Q: What does DFT-LDA give for AlGaNP (#25) (+1% axial strain in the [100] direction)?
A: The DOS(E_F) is 0.020 states/eV per atom.

Experiment gives unstrained O2Si (P6222) a volume of 13.23 Å³/atom (diffraction).
Q: What does r²SCAN+rVV10 give for high quartz (O2Si) (-2.4% isotropic strain within the (0001) plane)?
A: The V/N is 13 Å³ per atom.

Task: estimate the PET-OMat-S (machine-learned potential) result for La2MnNiS6 (#225) (at a pressure of 7.5 GPa).
Answer: V/N 18 Å³ per atom

Task: estimate the GGA-PBEsol result for In2GaAlAs3P (Cm) (-1.2% biaxial strain in the (001) plane).
Answer: V/N 24 Å³ per atom

Q: What does SevenNet-l3i5 (machine-learned potential) give for Hf2W2AlC3 (P-3m1)?
A: The lowest optical phonon frequency at Γ (imaginary shown as negative) is -171.7 cm⁻¹.

Task: estimate the GGA-PBEsol result for HgS2Zn (#186).
Answer: calculated band-gap energy 0.4 eV

Task: estimate the GGA-PBE result for Ba2O6RuTi (#38).
Answer: a 8.092 Å, lattice parameter b 5.673 Å, lattice constant c 5.677 Å, volumetric mass density 6.621 g/cm³ and average nearest-neighbor distance ⟨d_NN⟩ 2.139 Å

Task: estimate the PBE+U result for CaCr2O6Sr2 (#139).
Answer: magnetization M 0.5 Bohr magnetons per atom

Q: What does DFT-LDA give for S4SnTi (#156)?
A: The calculated minimum direct band gap is 0.490 eV.

Q: What does r²SCAN give for YScN2 (P4/mmm)?
A: The bulk modulus K is 186 GPa.

Task: estimate the B3LYP result for Cd3MgO8Zn4 (#6).
Answer: calculated minimum direct band gap 2.207 eV

Q: What does GGA-PBEsol give for ScAlO3 (R3c)?
A: The calculated minimum direct band gap is 4.816 eV.